## Ti2CuSi (Cmcm)
DFT (r2SCAN) results
formation energy: -0.3 eV/atom

## RuP₄H₄ (C2/m)
DFT (r2SCAN) results
formation energy: -0.2 eV/atom

## PbMnO₃ (R3)
r²SCAN+U results
formation energy: -1.5 eV/atom

## MgZnMn₃Ti₃O₁₂ (R3)
DFT (r2SCAN) results
formation energy: -2.6 eV/atom

## MgVHO2 (P4/mmm)
DFT (r2SCAN) results
formation energy: -1.7 eV/atom

## KTi₂F₆ (P4/nmm)
r²SCAN+U results
formation energy: -3.4 eV/atom

## Th2AsON (Cmmm)
hybrid DFT (HSE06) results
formation energy: -2.4 eV/atom

## LiMoN2 (P63/mmc)
DFT (r2SCAN) results
formation energy: -0.6 eV/atom
observed: LiMoN2 (R3): formation enthalpy = -390 kJ/mol (high-temperature calorimetry)